Compound; Symmetry; Case; measured; Method; Remark; Mean atomic volume [Å3/atom]
monoclinic S1 Se3 Sn1 Ti1; No. 6; -; -; rVV10; -; 25
triclinic C₄₆H₂₆Br₆N₈O₁₂; No. 2; at 1.5 GPa; -; r2SCAN+D3(BJ); -; 10
LiTaO3; Cmmm; -; LiTaO3 (R3c): volume = 10.56 Å³/atom (diffraction); r2SCAN; -; 13
tetragonal Au2 Ca1 Mg2; No. 139; -; -; vdW-DF-C09; -; 22
β-plumbous oxide; -; +2.4% biaxial strain in the (100) plane; unstrained PbO (Pbcm): volume = 19.22 Å³/atom (diffraction); r2SCAN+rVV10; -; 20
orthorhombic O6 Pd1 Ta2; No. 65; -; -; PBEsol; -; 12
monoclinic Ge3 Se2 Sn3 Te4; No. 8; -; -; rev-vdW-DF2; -; 28
fct PtFe; -; +0.8% biaxial strain in the (001) plane; unstrained PtFe (P4/mmm): volume = 13.80 Å³/atom (diffraction); PET-OMat-S (machine-learned potential); not the ground state; 13